Computed values

crystal	symmetry	system	functional	remark	result	experimental value
PtCo6Fe	P4/mmm, tetragonal	biaxially strained by +1.5% in the (110) plane	DFT (PBEsol)	-	a 3.570 Å; cell parameter along the c axis 7.215 Å; calculated density 10.92 g cm⁻³; average nearest-neighbor distance ⟨d_NN⟩ 2.492 Å; min. Pt–1NN distance 2.492 Å; longest Pt–X distance (X = first-shell neighbor) 2.576 Å	-
CoAg2SiO4	Pc, monoclinic	-	PBE+U	-	a 5.566 Å; lattice parameter b 5.561 Å; cell parameter along the c axis 8.839 Å; cell angle beta (conventional cell) 127.9 deg	-
PbLi4Se2I2	P4/mmm, tetragonal	-	DFT (PBE)	-	a 4.709 Å; cell parameter along the c axis 11.49 Å; calculated density 4.215 g cm⁻³; average nearest-neighbor distance ⟨d_NN⟩ 2.700 Å; min. I–1NN distance 3.054 Å; longest I–X distance (X = first-shell neighbor) 3.330 Å	-
Ge3Si3N8	Pm, monoclinic	uniaxial strain ε = -1.5% along [100]	DFT (PBE)	-	a 7.748 Å; lattice parameter b 3.020 Å; cell parameter along the c axis 7.907 Å; calculated density 4.258 g cm⁻³; average nearest-neighbor distance ⟨d_NN⟩ 1.769 Å; min. Si–1NN distance 1.724 Å	-
CrAgRbO3	Pnma, orthorhombic	-	PBE+U	-	a 8.468 Å; lattice parameter b 4.060 Å; cell parameter along the c axis 11.09 Å	-
MoWSTe3	P3m1, trigonal	biaxially strained by -1% in the (0001) plane	rev-vdW-DF2	-	a 3.406 Å; cell parameter along the c axis 13.68 Å; calculated density 8.390 g cm⁻³; average nearest-neighbor distance ⟨d_NN⟩ 2.630 Å; min. Mo–1NN distance 2.449 Å; longest Mo–X distance (X = first-shell neighbor) 2.729 Å	-
NdAlGe	I41md	+2.4% biaxial strain in the (001) plane	DFT-LDA	-	a 4.263 Å; cell parameter along the c axis 14.36 Å; calculated density 6.208 g cm⁻³; average nearest-neighbor distance ⟨d_NN⟩ 2.667 Å; min. Nd–1NN distance 3.187 Å; longest Nd–X distance (X = first-shell neighbor) 3.252 Å	unstrained NdAlGe (tetragonal LaPtSi type, I41md): a = 4.224, c = 14.624 Å (4.8 K, single crystal neutron diffraction)
Cu2GaAl3	Pmmm	-	DFT (PBE)	-	a 2.911 Å; lattice parameter b 4.120 Å; cell parameter along the c axis 8.258 Å; calculated density 4.657 g cm⁻³; average nearest-neighbor distance ⟨d_NN⟩ 2.523 Å	-
AgInP2O6	C2, monoclinic	-	PBE+D3(BJ)	-	a 5.330 Å; lattice parameter b 9.210 Å; cell parameter along the c axis 5.622 Å; calculated density 4.819 g cm⁻³; average nearest-neighbor distance ⟨d_NN⟩ 1.724 Å; cell angle beta (conventional cell) 108.2 deg	-
IrTaSi	Pnma, orthorhombic	-	DFT (PBEsol)	-	a 6.371 Å; lattice parameter b 3.780 Å; cell parameter along the c axis 7.261 Å; calculated density 15.24 g cm⁻³; average nearest-neighbor distance ⟨d_NN⟩ 2.477 Å	a = 6.381, b = 3.787, c = 7.268 Å (diffraction, on the paper's own axes)
Mg3GaN	Pm-3m	-	DFT (PBEsol)	-	a 4.258 Å; calculated density 3.369 g cm⁻³; average nearest-neighbor distance ⟨d_NN⟩ 2.305 Å	-
ZrSi3C2Ge2	P3m1, trigonal	under 4 GPa pressure	DFT (PBE)	-	a 3.102 Å; cell parameter along the c axis 14.07 Å; calculated density 4.882 g cm⁻³; average nearest-neighbor distance ⟨d_NN⟩ 2.131 Å; ⟨d_NN⟩ (Zr site, 4-fold coordination) 2.795 Å	-
Nb2C	P-3m1, trigonal	uniaxial strain ε = -0.75% along [11-20]	DFT (PBE)	-	a 3.134 Å; cell parameter along the c axis 4.985 Å; calculated density 7.789 g cm⁻³; average nearest-neighbor distance ⟨d_NN⟩ 2.189 Å; min. C–1NN distance 2.189 Å; longest C–X distance (X = first-shell neighbor) 2.200 Å	unstrained Nb2C (Mo2C type, P-3m1): density = 7.85 g/cm³ (x-ray); unstrained Nb2C (Mo2C type, pseudohexagonal, P-3m1): a = 3.128, c = 4.974 Å
Mn3LiF7	C2/c, monoclinic	-	PBE+U	-	a 12.73 Å; lattice parameter b 7.396 Å; cell parameter along the c axis 7.623 Å; cell angle beta (conventional cell) 124.6 deg	-
TaTi	Cmmm, orthorhombic	uniaxial strain ε = -2.4% along [100]	DFT (PBEsol)	-	a 3.152 Å; lattice parameter b 4.641 Å; cell parameter along the c axis 4.641 Å; calculated density 11.19 g cm⁻³; average nearest-neighbor distance ⟨d_NN⟩ 2.805 Å; min. Ti–1NN distance 2.805 Å	-
SnGeO2	P4/nmm, tetragonal	biaxially strained by -3% in the (001) plane	r²SCAN+rVV10	-	a 3.571 Å; cell parameter along the c axis 9.221 Å; calculated density 6.307 g cm⁻³; average nearest-neighbor distance ⟨d_NN⟩ 2.110 Å; min. Sn–1NN distance 2.166 Å; longest Sn–X distance (X = first-shell neighbor) 2.166 Å	-
TiHfPb2O6	R3m, rhombohedral	-	DFT (PBEsol)	-	a 5.680 Å; cell parameter along the c axis 14.07 Å; calculated density 9.335 g cm⁻³; average nearest-neighbor distance ⟨d_NN⟩ 2.061 Å	-
ideal β-cristobalite GeO2	-	-	DFT-LDA	doubtful	a 7.893 Å; average nearest-neighbor distance ⟨d_NN⟩ 1.709 Å	-
MoVO5	Amm2, orthorhombic	-	DFT (PBE)	-	a 3.731 Å; lattice parameter b 3.716 Å; cell parameter along the c axis 12.66 Å; calculated density 4.293 g cm⁻³; average nearest-neighbor distance ⟨d_NN⟩ 1.868 Å	-
La2TiScO6	P4/mmm	-	DFT (PBEsol)	-	a 3.969 Å; cell parameter along the c axis 7.938 Å; calculated density 6.197 g cm⁻³; average nearest-neighbor distance ⟨d_NN⟩ 2.132 Å	-
W6YP4Cl4	P-1, triclinic	uniaxial strain ε = -1.6% along [010]	DFT (PBE)	-	a 6.566 Å; lattice parameter b 6.460 Å; cell parameter along the c axis 6.604 Å; calculated density 8.669 g cm⁻³; average nearest-neighbor distance ⟨d_NN⟩ 2.480 Å; min. W–1NN distance 2.438 Å	-
monoclinic HfO2	-	biaxially strained by -0.75% in the (001) plane	r2SCAN meta-GGA	-	a 5.055 Å; lattice parameter b 5.120 Å; cell parameter along the c axis 5.305 Å; calculated density 10.32 g cm⁻³; average nearest-neighbor distance ⟨d_NN⟩ 2.054 Å; min. O–1NN distance 2.020 Å	HfO2 (P21/c): a = 5.116, b = 5.172, c = 5.295 Å (on the paper's own axes); unstrained HfO2 (monoclinic, baddeleyite type, P21/c): density = 10.108 g/cm³ (298 K, X-ray density)
Ni2YSi2	I4/mmm, tetragonal	-	DFT (PBEsol)	-	a 3.925 Å; cell parameter along the c axis 9.450 Å; calculated density 5.988 g cm⁻³; average nearest-neighbor distance ⟨d_NN⟩ 2.428 Å; min. Si–1NN distance 2.279 Å; longest Si–X distance (X = first-shell neighbor) 2.408 Å	a = 3.963, c = 9.544 Å (powder X-ray diffraction)
SnPtS2Se2	Pm	-	PBE+D3(BJ)	-	a 5.349 Å; lattice parameter b 3.725 Å; cell parameter along the c axis 6.407 Å; calculated density 6.972 g cm⁻³; average nearest-neighbor distance ⟨d_NN⟩ 2.483 Å; cell angle beta (conventional cell) 90.75 deg	-
LuKS2	R-3m, rhombohedral	under 2 GPa pressure	DFT (PBE)	-	a 3.927 Å; cell parameter along the c axis 21.73 Å; calculated density 4.777 g cm⁻³; average nearest-neighbor distance ⟨d_NN⟩ 2.806 Å; min. Lu–1NN distance 2.698 Å; longest Lu–X distance (X = first-shell neighbor) 2.698 Å	LuKS2 (R-3m) at ambient pressure: a = 3.949 Å (X-ray diffraction)
Al6NiCoRu	P-3m1, trigonal	biaxially strained by +1% in the (0001) plane	DFT (PBEsol)	-	a 4.060 Å; cell parameter along the c axis 19.53 Å; calculated density 4.533 g cm⁻³; average nearest-neighbor distance ⟨d_NN⟩ 2.438 Å; min. Ru–1NN distance 2.486 Å; longest Ru–X distance (X = first-shell neighbor) 2.539 Å	-
Pd2Pt2GeSi3	Pm, monoclinic	-	DFT (PBEsol)	-	a 5.600 Å; lattice parameter b 3.577 Å; cell parameter along the c axis 6.010 Å; calculated density 10.48 g cm⁻³; average nearest-neighbor distance ⟨d_NN⟩ 2.432 Å; cell angle beta (conventional cell) 90.12 deg	-
Ca2SrP2O8	R-3m	+2.4% uniaxial strain along [0001]	r2SCAN meta-GGA	-	a 5.251 Å; cell parameter along the c axis 19.51 Å; calculated density 3.825 g cm⁻³; average nearest-neighbor distance ⟨d_NN⟩ 1.750 Å; min. O–1NN distance 1.538 Å; longest O–X distance (X = first-shell neighbor) 1.542 Å	-
NiPt2CoSi4	Pm, monoclinic	biaxially strained by +1.5% in the (001) plane	DFT (PBE)	-	a 5.401 Å; lattice parameter b 3.531 Å; cell parameter along the c axis 5.822 Å; calculated density 9.276 g cm⁻³; average nearest-neighbor distance ⟨d_NN⟩ 2.343 Å; min. Pt–1NN distance 2.443 Å	-
Mo3NbS4Se4	P3m1, trigonal	-	PBE+D3(BJ)	-	a 3.250 Å; cell parameter along the c axis 24.55 Å; calculated density 6.098 g cm⁻³; average nearest-neighbor distance ⟨d_NN⟩ 2.468 Å	-
MoNbSe4	P-6m2, hexagonal	-	rev-vdW-DF2	-	a 3.377 Å; cell parameter along the c axis 12.93 Å; calculated density 6.566 g cm⁻³; average nearest-neighbor distance ⟨d_NN⟩ 2.572 Å; min. Nb–1NN distance 2.592 Å; longest Nb–X distance (X = first-shell neighbor) 2.592 Å	-
AlSc2YN4	P2/m, monoclinic	-	DFT (PBEsol)	-	a 5.505 Å; lattice parameter b 3.180 Å; cell parameter along the c axis 5.543 Å; calculated density 4.765 g cm⁻³; average nearest-neighbor distance ⟨d_NN⟩ 2.211 Å; cell angle beta (conventional cell) 109.9 deg	-